First-principles data

revPBE0 run on beta-ZnP2 (P21/c), Hg substituting for Zn (site 2 of 2), 1 in 16 (remark: doubtful: the cell isn't fully relaxed) finished: theoretical widest gap near the Fermi level = 2.136 eV, theoretical gap between filled and empty levels = 2.136 eV; vs experiment: undoped ZnP2 (beta, monoclinic, P21/c): band gap 1.6 eV (exciton optical spectroscopy)
DFT (r2SCAN) run on monoclinic ordered In₀.₆Ga₀.₄P₀.₄As₀.₆ (Cm), C-for-P substitution (next to 2 Ga and 2 In), 1-in-6 replacement finished: substitution energy = 3.17 eV